Computed values

TlCuHfSe$_{3}$ (Cmcm, No. 63) / r2SCAN+rVV10 / static dielectric constant κ 39
CsNbN2 (I-42d) / r²SCAN / static dielectric constant κ 18
PtHf$_{2}$N$_{2}$Br$_{4}$ (C2/m, No. 12) / r2SCAN+D4 / static dielectric constant κ 11
KLiHfTe$_{3}$ (Cmcm, No. 63) / r²SCAN / static dielectric constant κ 42
RbScO2 (P63/mmc) / r²SCAN / static dielectric constant κ 17
orthorhombic silicon monophosphide (Cmc2$_{1}$, No. 36) / r2SCAN+rVV10 / static dielectric constant κ 9
KBe$_{2}$Br$_{3}$Cl$_{2}$ (C2, No. 5) / r2SCAN+rVV10 / static dielectric constant κ 6
GeNF (P213) / r²SCAN / static dielectric constant κ 9
disodium sulfate-V / r2SCAN+rVV10 / static dielectric constant κ 5; vs experimental value: static permittivity 7.9 (298 K)
defect chalcopyrite ZnGa2Te4 (I-4) / r2SCAN+rVV10 / static dielectric constant κ 12
NaAlGeO$_{4}$ (I$\bar{4}$, No. 82) / r²SCAN / static dielectric constant κ 6
TlGeBrCl$_{2}$ (Cm, No. 8) / r2SCAN+rVV10 / static dielectric constant κ 27
orthorhombic lanthanum orthotantalate / r²SCAN / static dielectric constant κ 48; vs experimental value: LaTaO4 (monoclinic P21/c): static permittivity 21.2 (ceramic, 300 K, infrared reflectivity fit)
CsBaF$_{3}$ (R3c, No. 161) / r²SCAN / static dielectric constant κ 10
tetragonal AgI (P4/nmm) / r2SCAN+rVV10 / static dielectric constant κ 8; vs experimental value: AgI (phase not stated): static permittivity 7 (low temperature)
La2Be2O5 (C2/c) / r²SCAN / static dielectric constant κ 37; vs experimental value: static permittivity 25